First-principles data

[r²SCAN+rVV10 with HSE06 band edges] Fm-3m ThN(100) on Fm-3m SrO(100) (remark: this method failed a lab check: a barrier's change between two metals on one substrate): electron barrier = 0.259 eV, hole barrier = 4.52 eV
[r²SCAN+rVV10 with HSE06 band edges] Pt (111) (Fm-3m)/4H SiC (11-20) (remark: this method failed a lab check: a barrier's change between two metals on one substrate): electron barrier = 2.07 eV, hole barrier = 1.07 eV
[r2SCAN meta-GGA] HfNb/amorphous HfO2 interface (remark: a learned potential made the glass; this method failed a lab check: effective work function on HfO₂): effective work function = 3.57 eV
[r²SCAN+rVV10 with HSE06 band edges] P63mc GaN(10-10) on P21/m V2O5(001): valence offset (film less substrate) = 1.62 eV, conduction offset (film less substrate) = 1.99 eV
[r2SCAN meta-GGA] RhVO4 (rhodium orthovanadate) [I4_1md]: volume = 10 Å³ per atom
[r²SCAN+rVV10 with HSE06 band edges] TbZn (100) (Pm-3m)/InTaO4 (010) (P2/c) (remark: this method failed a lab check: a barrier's change between two metals on one substrate; 4f levels left out): electron barrier = 0.625 eV, hole barrier = 4.73 eV
[r2SCAN meta-GGA] Pt2Si (diplatinum silicide) [P-62m]: volume = 15 Å³ per atom; vs experiment: Pt2Si (I4/mmm): volume = 15.49 Å³/atom (diffraction)
[r²SCAN with HSE06 band edges] CdSe (0001)/ZrC interface (remark: this method failed a lab check: a barrier's change between two contacts on one III–V crystal; this method failed a lab check: a barrier's change between two nitrides or other such compounds on Si or Ge): electron barrier = -0.453 eV, hole barrier = 1.87 eV
[r²SCAN+rVV10 with HSE06 band edges] P21/m MoTe2(001) on P63/mmc K3Sb(0001) (remark: this method failed a lab check: a barrier's change between two metals on one substrate): electron barrier = 0.656 eV, hole barrier = 0.213 eV
[r²SCAN+rVV10] P63/mmc Ti(10-10) on F-43m CdTe(110): shortest distance across = 2.75 Å, interface dipole = -0.266 eV
[r²SCAN+rVV10] AlN (11-20) (P6_3mc) covered by Pd2B (101) (Pnnm) (remark: this method failed a lab check: work of separation): work of separation = 1.87 J/m²
[r²SCAN+rVV10] F-43m ZnS(110) on Fddd Sc2S3(001): work of separation = 1.21 J/m², shortest distance across = 2.32 Å, interface dipole = 0.603 eV
[r²SCAN+rVV10] Cd28O5S23 [P-4m2]: density = 5.10 g/cm³, energy above competing phases = 39 meV/atom, cohesive energy = 3.02 eV/atom
[r²SCAN+rVV10] ZrCoBi (110) (F-43m) covered by HfW2 (110) (Fd-3m): shortest distance across = 2.26 Å, interface dipole = -0.00213 eV
[r²SCAN+rVV10] Cmcm CrB(010) on Cmcm V2B3(010): work of separation = 7.70 J/m², shortest distance across = 2.26 Å, contact potential = -0.0690 eV
[a learned potential, on a structure that it relaxed and DFT didn't] ThCr2Si2-type Co2LaSi2, partner: Cu(111): work of adhesion to Cu(111) by a learned potential, on a structure that it relaxed and DFT didn't = 2.55 J/m²